DFT results

With PET-MAD-S 1.6 (machine-learned potential), we obtain for InAlPSb (P3m1) (-3% biaxial strain in the (11-20) plane) an E_strain of 16.31 meV/atom and a mean in-plane stress σ_∥ (positive = tensile) of -3.226 GPa.

With PBEsol, we obtain for K2HfF6 (No. 15) (under biaxial strain of +2% in the (001) plane) a mean atomic volume of 14.5 Å³ per atom.

With r²SCAN+D3(BJ), we obtain for antifluorite K2Se (at the lattice parameters of K2S) a lowest optical phonon frequency at Γ (imaginary shown as negative) of 145.6 1/cm.

With PBE, we obtain for GaAlSb2 (P-4m2) (+3% uniaxial strain along [110]) a calculated lowest direct band-gap energy E_dir of 0.199 eV.

With PBE, we obtain for NiCuGe2 (No. 58) a mean atomic volume of 15.1 Å³ per atom.

With r²SCAN, we obtain for MnB2 (No. 191) (remark: not the ground state; doubtful; without LO-TO splitting) a highest Γ-point phonon frequency of 644 1/cm.

With PBE, we obtain for Ag3Cu2NiSn2 (No. 6) (remark: doubtful: it includes the strain energy of another functional's geometry) a formation energy per atom of 0.11 eV atom⁻¹.

With PET-OMAD-S (machine-learned potential), we obtain for α-Ti (P63/mmc) (+0.75% uniaxial strain along [0001]) a mean atomic volume of 16.8 Å³ per atom. Experiment gives unstrained Ti (P63/mmc) a volume of 17.66 Å³/atom (diffraction).

Calculations on Pd4HfSi (No. 59) with PBE yield a formation energy per atom of -0.64 eV atom⁻¹.

Calculations on LaIn3 (No. 221) with LDA+U (remark: doubtful) yield a mean Fermi speed of 5.803 10⁵ m/s.

Calculations on fluorite PrO2 (No. 225) (8 GPa) with PBEsol yield a lowest optical phonon frequency at Γ (imaginary shown as negative) of 321.2 1/cm.

Calculations on CuNi4GaSe8 (F-43m) (+0.75% biaxial strain in the (110) plane) with PBEsol (remark: doubtful) yield a relative change in the (110) interplanar spacing of -0.752 %.

With HSE03, we obtain for Sc2O3 (No. 167) (uniaxial ε_[1-100] = -3%, ε_⊥ = 0) a calculated band gap of 5.85 eV. As measured, unstrained Sc2O3 (Ia-3) has a band gap of 6.0 eV (approximate).

Calculations on an isolated sheet of GeSb2Se2Te2 (under an in-plane biaxial strain of +1.5%) with HSE06@PBE (remark: doubtful: the step to a band edge, which was taken from another method's bands, may not hold here) yield a VBM depth below vacuum of 6.09 eV.

Calculations on MnSe2O6 (No. 14) with PBE yield a calculated band gap of 1.44 eV.

Calculations on Sr3Nb2SnO9 (No. 123) with SevenNet-l3i5 (machine-learned potential) yield a VRH shear modulus G of 72.03 GPa, a VRH-averaged elastic modulus E of 187.2 GPa, an elastic constant C11 of 314.7 GPa, an elastic constant C12 of 79.04 GPa, an elastic constant C13 of 84.56 GPa and an elastic constant C33 of 277.0 GPa.

Calculations on ordered Sc0.625Al0.375N (No. 187) (P-6m2-ordered, unlike-pair fraction 25%) with r²SCAN yield a formation energy per atom of -1.81 eV atom⁻¹.

With PET-MAD-S 1.6 (machine-learned potential), we obtain for CsAu2Cl3 (Cmcm) a formation energy per atom of -0.87 eV atom⁻¹.

With PBE, we obtain for ScGa2AlO6 (No. 146) a mean atomic volume of 10.2 Å³ per atom.

With CHGNet 0.3.0 (machine-learned potential), we obtain for C15 YFe2 (Fd-3m) (-4.5% biaxial strain in the (111) plane, other dimensions held) an E_strain of 53.60 meV/atom and a mean in-plane stress σ_∥ (positive = tensile) of -13.48 GPa.

With LDA, we obtain for NbFeB (No. 189) (remark: doubtful) a net magnetic moment μ of 0.00 μB per atom.

With revPBE, we obtain for monoclinic Nb6C5 an electronic density of states near the Fermi level (within about 0.4 eV) of 0.355 states/eV per atom.

With PBE, we obtain for hexagonal delafossite ScCuO2 (3 GPa) a mean atomic volume of 12.8 Å³ per atom. In the lab, ScCuO2 (P63/mmc) at ambient pressure shows a volume of 12.78 Å³/atom (200 K, diffraction).

With SevenNet-0 (machine-learned potential), we obtain for ordered Sc0.25Al0.75N (No. 156) a mean atomic volume of 11.5 Å³ per atom.

Calculations on AlPO4 (No. 82) (under biaxial strain of -1% in the (001) plane) with PBEsol (remark: without LO-TO splitting) yield a highest Γ-point phonon frequency of 1086 1/cm.

With rSCAN, we obtain for TaRu2Co (No. 123) a mean atomic volume of 13.6 Å³ per atom.

Calculations on GaAl2N3 (P3m1) (+1.5% biaxial strain in the (10-10) plane, other dimensions held) with PBE yield a calculated band gap of 2.50 eV. As measured, GaAl2N3 (alloy, P63mc) has a band gap of 4.87 eV (film, optical transmittance and reflectance).

With HSEsol, we obtain for InAlO3 (R3) (on the lattice of ScAlO3) a calculated lowest direct band-gap energy E_dir of 4.438 eV.

Calculations on ZrNb3 (P2/m) with MACE-MPA-0 (machine-learned potential) yield a bulk modulus of 136 GPa.

Calculations on ZrO2 (No. 12) with SCAN (remark: doubtful: it includes the strain energy of another functional's geometry) yield a formation energy per atom of -3.75 eV atom⁻¹. Experimentally, ZrO2 (α, monoclinic, P21/c) has a formation enthalpy of -263.04 kcal/mol, or -3.8022 eV/atom (single crystal, 298.15 K).

Calculations on CuGaS2 (No. 156) (under biaxial strain of -2% in the (0001) plane) with PBEsol yield a unit cell dimension a of 3.675 Å, a cell length c of 6.247 Å, a density ρ of 4.486 g/cm³, a first-shell S bond distance (max.) of 2.377 Å and a relative change in the (0001) interplanar spacing of 1.308 %. Measurements on unstrained CuGaS2 (chalcopyrite, I-42d) find a density of 4.29 g/cm³.

With PBE, we obtain for an isolated sheet of ordered Zr0.5Ti0.5SeTe a unit cell dimension a of 3.783 Å, a lattice parameter b of 6.516 Å, a mean nearest-neighbour (NN) spacing of 2.669 Å, a thickness excluding van der Waals radii of 3.381 Å, a minimum first-shell distance around Ti of 2.571 Å and a first-shell Ti bond distance (max.) of 2.824 Å.